Calculated properties

In experiments on ScAuSn (F-43m), the volume is 22.04 Å³/atom (diffraction). We ran GGA-PBEsol on ScAuSn in P-62m and found that its V/N is 20.6 Å³/atom.

We ran r2SCAN+rVV10 on W₆Ni₇ in #166 and found that its V/N is 12.6 Å³/atom.

In experiments on SmN (Fm-3m), the volume is 16.08 Å³/atom (diffraction). When SmN in Fm-3m is calculated with MACE-MPA-0 (machine-learned potential), the V/N is 16.3 Å³/atom.

When Nb₄Pd₃Pt₉ in #8 is calculated with PET-OMat-S (machine-learned potential), the V/N is 15.9 Å³/atom.

When Ca2PdPt5Al4 in Cmmm is calculated with LDA, the V/N is 17.1 Å³/atom.

We ran GGA-PBEsol on La₃Co in #62 and found that its V/N is 27.6 Å³/atom.

When InAu₇Ge₂ in #139 is calculated with MACE-MPA-0 (machine-learned potential), the V/N is 19.8 Å³/atom.

When SrO4Cl2 (Ccce) is measured, the volume is 16.28 Å³/atom (293 K, diffraction). When SrO₄Cl₂ in #68 is calculated with SevenNet-l3i5+D3(BJ) (machine-learned potential), the V/N is 15.8 Å³/atom.

We ran GGA-PBEsol on Ca2Ag2CuNi7 in Pm and found that its V/N is 13.7 Å³/atom.

We ran GGA-PBEsol on La₂InGa in #225 and found that its V/N is 27.7 Å³/atom.

When Ba₂SrGa in #123 is calculated with GGA-PBEsol, the V/N is 43.3 Å³/atom.

When HfZrPd₂Cu₂In₂ in #115 is calculated with PET-MAD-S 1.6 (machine-learned potential), the V/N is 17.0 Å³/atom.

In experiments on NiSi (Pnma), the volume is 12.10 Å³/atom (diffraction). When NiSi in #59 is calculated with r²SCAN, the V/N is 11.3 Å³/atom.

When La₃ZnIn₂ in #164 is calculated with MACE-MPA-0 (machine-learned potential), the V/N is 29.6 Å³/atom.

When Hf₆C₃O₂ in #12 is calculated with HSE12s, the V/N is 13.1 Å³/atom.

We ran HISS on Fe₂Co₃Pt₂ in #12 and found that its V/N is 13.9 Å³/atom.